DFT results

With PBEsol, we obtain for NbPSe (Immm, orthorhombic) an a-axis length of 3.429 Å, a lattice parameter b of 4.806 Å, a lattice parameter c of 12.40 Å, a ρ of 6.596 g/cm^3, a nearest-neighbor distance averaged over all atoms of 2.507 Å and a closest atom–atom distance of 2.265 Å. Experimentally, it has a = 3.462, b = 4.821, c = 12.33 Å (diffraction, on the paper's own axes). Calculations on Si incorporated on the B sublattice (next to 4 Hf and 2 Ta) in HfTaB2 (P4/mmm, tetragonal) (substituted fraction x = 1/16) with r2SCAN yield an a-axis length of 3.343 Å, a lattice parameter c of 4.723 Å, a mean dopant–neighbour distance over the 6 closest atoms of 2.472 Å and a relative change in mean atomic volume of 2.231 %. With PBE+D3(BJ), we obtain for Ga incorporated on the W sublattice in WSe2 (P63/mmc, hexagonal) (biaxial ε∥ = -4.5% on (0001), doping level 1/8) an a-axis length of 3.133 Å, a lattice parameter c of 13.40 Å, a mean dopant–neighbour distance over the 6 closest atoms of 2.626 Å and a relative change in mean atomic volume of 2.897 %. Calculations on Hg incorporated on the Cu sublattice in chalcopyrite CuGaSe2 (substituted fraction x = 1/8) with PBEsol yield an a-axis length of 5.640 Å, a lattice parameter c of 11.20 Å, a mean dopant–neighbour distance over the 4 closest atoms of 2.645 Å and a relative change in mean atomic volume of 3.412 %.